[r2SCAN+rVV10] C10O10Mn2 in C2/c: mass per unit volume = 2.053 g cm⁻³, nearest-neighbor distance averaged over all atoms = 1.202 Å, lattice parameter a = 17.00 Å, unit-cell parameter b = 6.676 Å, c-axis length = 13.88 Å, conventional-cell β = 126.8 degrees [experimental value: b = 7.1 Å (X-ray diffraction, on the paper's own axes)]
[DFT-r2SCAN] scandium lutetium tantalum oxide ScLu2TaO7 in Cmcm: mass per unit volume = 8.372 g cm⁻³, nearest-neighbor distance averaged over all atoms = 2.071 Å, lattice parameter a = 7.301 Å, unit-cell parameter b = 10.29 Å, c-axis length = 7.264 Å, average nearest-neighbor distance at the 8-coordinate Sc site = 2.401 Å
[DFT-PBEsol] Ce2NiGe in P21/m: mass per unit volume = 8.140 g cm⁻³, nearest-neighbor distance averaged over all atoms = 2.635 Å, lattice parameter a = 5.882 Å, unit-cell parameter b = 3.898 Å, c-axis length = 7.892 Å, conventional-cell β = 111.9 degrees
[DFT-PBEsol] HfTaZr in I4mm: mass per unit volume = 12.35 g cm⁻³, nearest-neighbor distance averaged over all atoms = 2.909 Å, lattice parameter a = 3.412 Å, c-axis length = 10.41 Å, closest interatomic contact involving tantalum = 2.907 Å
[DFT-r2SCAN] Ge2Te5 in C2/m: mass per unit volume = 5.582 g cm⁻³, nearest-neighbor distance averaged over all atoms = 2.742 Å, lattice parameter a = 14.03 Å, unit-cell parameter b = 4.171 Å, c-axis length = 9.872 Å, conventional-cell β = 126.2 degrees
[DFT-PBEsol] Ca-Ce-Ir compound Ca2CeIr in Cmcm: mass per unit volume = 5.909 g cm⁻³, nearest-neighbor distance averaged over all atoms = 2.829 Å, lattice parameter a = 3.864 Å, unit-cell parameter b = 12.57 Å, c-axis length = 9.547 Å, average nearest-neighbor distance at the 2-coordinate Ce site = 2.601 Å
[DFT-PBEsol] Li2UTe3 in C2/m: mass per unit volume = 6.587 g cm⁻³, nearest-neighbor distance averaged over all atoms = 2.963 Å, lattice parameter a = 7.350 Å, unit-cell parameter b = 12.73 Å, c-axis length = 7.265 Å, conventional-cell β = 109.7 degrees
[DFT-r2SCAN] Ba-In compound BaIn2 in Imma: mass per unit volume = 6.228 g cm⁻³, nearest-neighbor distance averaged over all atoms = 3.190 Å, lattice parameter a = 5.277 Å, unit-cell parameter b = 8.610 Å, c-axis length = 8.613 Å, average nearest-neighbor distance at the 4-coordinate In site = 3.060 Å
[DFT-r2SCAN] Co-Al-Y compound CoAlY in Pnma: mass per unit volume = 5.442 g cm⁻³, nearest-neighbor distance averaged over all atoms = 2.533 Å, lattice parameter a = 7.182 Å, unit-cell parameter b = 4.480 Å, c-axis length = 6.632 Å, average nearest-neighbor distance at the 10-coordinate Y site = 2.984 Å
[DFT-PBEsol] Mg-In compound MgIn3 in Pm-3m: mass per unit volume = 6.431 g cm⁻³, nearest-neighbor distance averaged over all atoms = 3.229 Å, lattice parameter a = 4.566 Å, average nearest-neighbor distance at the 12-coordinate In site = 3.229 Å [experimental value: a = 4.6 Å (L1_2 (AuCu3 type))]
[DFT-r2SCAN] Cu6NbVTe8 in P-4m2: mass per unit volume = 6.137 g cm⁻³, nearest-neighbor distance averaged over all atoms = 2.579 Å, lattice parameter a = 8.394 Å, c-axis length = 5.936 Å, average nearest-neighbor distance at the 10-coordinate Nb site = 2.842 Å
[DFT-r2SCAN] Mg-Pd-Al compound MgPd5Al2 in I4/mmm: mass per unit volume = 8.604 g cm⁻³, nearest-neighbor distance averaged over all atoms = 2.626 Å, lattice parameter a = 4.086 Å, c-axis length = 14.11 Å, average nearest-neighbor distance at the 12-coordinate Pd site = 2.783 Å
[DFT-r2SCAN] zirconium molybdenum nitride ZrMoN2 in P-6: mass per unit volume = 7.601 g cm⁻³, nearest-neighbor distance averaged over all atoms = 2.100 Å, lattice parameter a = 5.274 Å, c-axis length = 5.854 Å, Mo-site bond distance averaged over the first neighbor shell = 2.119 Å
[DFT-PBEsol] gold germanide Au3Ge in Imm2: mass per unit volume = 15.63 g cm⁻³, nearest-neighbor distance averaged over all atoms = 2.560 Å, lattice parameter a = 3.246 Å, unit-cell parameter b = 9.452 Å, c-axis length = 4.596 Å, closest interatomic contact involving gold = 2.551 Å
[DFT-r2SCAN] Ta-Ru-Ni-Al compound TaRu4NiAl2 in R-3m: mass per unit volume = 10.65 g cm⁻³, nearest-neighbor distance averaged over all atoms = 2.538 Å, lattice parameter a = 4.265 Å, c-axis length = 20.73 Å, average nearest-neighbor distance at the 14-coordinate Ta site = 2.800 Å
[DFT-r2SCAN] AgCs2Fr3SbP in R3m: mass per unit volume = 5.647 g cm⁻³, nearest-neighbor distance averaged over all atoms = 3.312 Å, lattice parameter a = 6.426 Å, c-axis length = 29.49 Å, Cs-site bond distance averaged over the first neighbor shell = 4.192 Å
[DFT-r2SCAN] cadmium strontium molybdenum oxide CdSr2MoO5 in Immm: mass per unit volume = 5.338 g cm⁻³, nearest-neighbor distance averaged over all atoms = 2.191 Å, lattice parameter a = 3.997 Å, unit-cell parameter b = 6.738 Å, c-axis length = 10.71 Å, average nearest-neighbor distance at the 6-coordinate Mo site = 1.935 Å
[DFT-PBEsol] Zr-Nb compound ZrNb in Pmm2: mass per unit volume = 7.815 g cm⁻³, nearest-neighbor distance averaged over all atoms = 2.888 Å, lattice parameter a = 4.754 Å, unit-cell parameter b = 4.776 Å, c-axis length = 6.894 Å, average nearest-neighbor distance at the 8-coordinate Zr site = 2.967 Å
[DFT-r2SCAN] Mg2Pb3Se2Te3 in R3m: mass per unit volume = 6.894 g cm⁻³, nearest-neighbor distance averaged over all atoms = 2.999 Å, lattice parameter a = 4.336 Å, c-axis length = 53.74 Å, average nearest-neighbor distance at the 6-coordinate Mg site = 2.961 Å
[DFT-r2SCAN] Hg2PbSSe2 in P3m1: mass per unit volume = 9.010 g cm⁻³, nearest-neighbor distance averaged over all atoms = 2.875 Å, lattice parameter a = 4.129 Å, c-axis length = 9.968 Å, average nearest-neighbor distance at the 6-coordinate Pb site = 2.980 Å
[DFT-PBEsol] Eu-Au-Ag compound EuAuAg in C2/m: mass per unit volume = 11.21 g cm⁻³, nearest-neighbor distance averaged over all atoms = 2.853 Å, lattice parameter a = 10.69 Å, unit-cell parameter b = 4.667 Å, c-axis length = 7.146 Å, conventional-cell β = 130.6 degrees
[DFT-r2SCAN] Hf-Ru compound Hf5Ru in P4/mmm: mass per unit volume = 13.49 g cm⁻³, nearest-neighbor distance averaged over all atoms = 2.954 Å, lattice parameter a = 3.215 Å, c-axis length = 11.83 Å, Hf-site bond distance averaged over the first neighbor shell = 3.140 Å
[DFT-PBEsol] CeCoNiP2 in P4/nmm: mass per unit volume = 7.553 g cm⁻³, nearest-neighbor distance averaged over all atoms = 2.399 Å, lattice parameter a = 3.967 Å, c-axis length = 8.933 Å, P-site bond distance averaged over the first neighbor shell = 2.270 Å
[DFT-r2SCAN] Hf-Zr-Pt-Bi compound HfZr2Pt4Bi4 in Ama2: mass per unit volume = 12.15 g cm⁻³, nearest-neighbor distance averaged over all atoms = 2.750 Å, lattice parameter a = 9.231 Å, unit-cell parameter b = 9.234 Å, c-axis length = 12.69 Å
[DFT-r2SCAN] BaAl2Zr2O8 in P-3: mass per unit volume = 3.610 g cm⁻³, nearest-neighbor distance averaged over all atoms = 1.856 Å, lattice parameter a = 5.693 Å, c-axis length = 8.222 Å, average nearest-neighbor distance at the 4-coordinate Zr site = 1.968 Å
[r2SCAN+D3(BJ)] WSeTe in Cm: mass per unit volume = 9.161 g cm⁻³, nearest-neighbor distance averaged over all atoms = 2.615 Å
[DFT-PBEsol] indium gallium aluminum nitride In2GaAlN4 in P3m1: mass per unit volume = 6.032 g cm⁻³, nearest-neighbor distance averaged over all atoms = 1.989 Å, lattice parameter a = 3.333 Å, c-axis length = 10.94 Å, average nearest-neighbor distance at the 4-coordinate N site = 2.048 Å
[DFT-r2SCAN] V3Re4Si in Pmmm: mass per unit volume = 14.11 g cm⁻³, nearest-neighbor distance averaged over all atoms = 2.597 Å, lattice parameter a = 3.023 Å, unit-cell parameter b = 4.237 Å, c-axis length = 8.504 Å, Re-site bond distance averaged over the first neighbor shell = 2.669 Å
[DFT-r2SCAN] La-Rh-Pd-Sn compound La2Rh2PdSn3 in Amm2: mass per unit volume = 8.318 g cm⁻³, nearest-neighbor distance averaged over all atoms = 2.813 Å, lattice parameter a = 4.537 Å, unit-cell parameter b = 4.361 Å, c-axis length = 19.09 Å, Sn-site bond distance averaged over the first neighbor shell = 2.656 Å
[DFT-r2SCAN] Mo6SnSi in P4/mmm: mass per unit volume = 9.565 g cm⁻³, nearest-neighbor distance averaged over all atoms = 2.698 Å, lattice parameter a = 4.360 Å, c-axis length = 6.597 Å, average nearest-neighbor distance at the 12-coordinate Sn site = 2.902 Å
[DFT-PBEsol] Ni-Ag-Cu compound Ni3AgCu4 in P2/m: mass per unit volume = 9.620 g cm⁻³, nearest-neighbor distance averaged over all atoms = 2.486 Å, lattice parameter a = 5.160 Å, unit-cell parameter b = 2.572 Å, c-axis length = 6.999 Å, conventional-cell β = 90.28 degrees
[DFT-PBEsol] AgRbSiCl6 in P312: mass per unit volume = 2.787 g cm⁻³, nearest-neighbor distance averaged over all atoms = 2.392 Å, lattice parameter a = 6.568 Å, c-axis length = 6.925 Å, Cl-site bond distance averaged over the first neighbor shell = 2.224 Å